Simulation summary

w-BN (space group P6₃mc), +0.8% isotropic strain within the (112̄0) plane by GW (G₀W₀@PBE) => calculated Eg^dir 10.19 eV [expt.: BN (hexagonal (h-BN), P63/mmc): smallest direct gap 6.45 eV (film, doped, 300 K, photocurrent excitation spectroscopy)]
MoSSeTe₂W (space group P3m1), uniaxial strain ∥ [112̄0]: -1.6% by rev-vdW-DF2 => directional harmonic mean hole mass ⟨1/mh*⟩⁻¹ 1.167 m_0, strain energy 3.027 meV per atom, axial stress under uniaxial loading (tensile positive) -2.727 GPa
Mo₃S₆Te₂V (space group Pm), uniaxial strain ∥ [100]: +1.6% by r²SCAN+D3(BJ) => volume per atom 20.0 Å³/atom
Mg3PSb (space group P3m1), at 2 GPa by PBEsol (remark: doubtful: the k-points may have missed a band edge, or a crossing of bands) => calculated band gap 0.64 eV
AgAs₂Ta (space group R3̄m) by PBEsol => calculated density 10.07 g/cm^3, average nearest-neighbor distance 2.687 Å, unit-cell edge length a 3.203 Å, c 24.42 Å, As-site bond length averaged over the 3 nearest neighbours 2.621 Å
ScN (space group P63/mmc) by LDA => calculated density 3.821 g/cm^3, average nearest-neighbor distance 2.114 Å, unit-cell edge length a 3.661 Å, c 4.416 Å, Sc-site bond length averaged over the 4 nearest neighbours 2.137 Å [expt.: ScN (phase not stated): density 4.21 g/cm³ (theoretical density, cubic)]
ClIn₅S₅ (space group P2₁/m), +1.5% isotropic strain within the (001) plane by LDA => calculated band gap 1.00 eV
L12 Fe3Pt (space group Pm-3m), at 9 GPa by RPBE => density of states within about 0.2 eV of the Fermi energy 1.051 states/eV per atom, spin polarisation near the Fermi level -64.22 %, max. atomic spin moment ms 2.698 Bohr magnetons [expt.: Fe3Pt (ordered fcc, Pm-3m) at ambient pressure: ordered moment 2.7 μB (for Fe)]